formula & symmetry & system & functional & volume per atom [Å³/atom] & experiment \\
\hline
tetragonal LaCdZnAl$_2$ & I$\bar{4}$m2 & - & SOGGA & 20.8 & - \\
Mg2LaPt2 & I4/mmm & - & SCAN+rVV10 & 20.6 & - \\
rhombohedral TaS$_2$ & R$\bar{3}$m & -0.8% biaxial strain in the (0001) plane & LDA & 18.3 & unstrained TaS2 (Fmm2): volume = 35.06 Å³/atom (diffraction) \\
rhombohedral ordered Sn$_{0.25}$Si$_{0.25}$Ge$_{0.5}$ & R3m & +1.5% biaxial strain in the (0001) plane & AM05 & 25.9 & - \\
tetragonal SrCuO$_2$ & - & - & PBEsol & 13.0 & - \\
monoclinic Sr$_2$SeBr$_2$ & C2/m & - & PET-MAD-S 1.6+D3(BJ) (machine-learned potential) & 33.9 & - \\
PtPdAgSi & P4mm & - & r²SCAN & 15.0 & - \\
rutile GeO$_2$ & - & +1.6% uniaxial strain along [001] & rigid-ion Morse (force field) & 9.5 & unstrained GeO2 (P42/mnm): volume = 9.22 Å³/atom (diffraction) \\